Simulation summary

compound, symmetry, case, method, calculated band gap [eV], observed
CuMoFe2Pt4, P4/mmm, +0.75% biaxial strain in the (001) plane, TM, 0.0, -
rhombohedral Ba₂BiO₆Ta, -, -, evGW0@PBEsol, 3.7, "Ba2BiO6Ta (R-3): band gap 3.2 eV (film, 40 nm, optical absorption)"
Ge₂Sb₂Sr, "R3̄m, no. 166", -, DFT-LDA, 0.0, -
Sr2TaNbN2O4, P4cc, at 5 GPa, r2SCAN+rVV10, 1.6, -
gamma-brass Cu₉In₄, -, under 7.5 GPa, MN12-SX, 0.0, -
CoS₄Ti₂, "C2/m, no. 12", under 2 GPa, r2SCAN meta-GGA, 0.0, -
Li2BeSiTe4, P1, +4.5% biaxial strain in the (001) plane, HSE06 hybrid DFT, 1.3, -
Cs₂H₄InK, "Cm, no. 8", -, r2SCAN meta-GGA, 1.4, -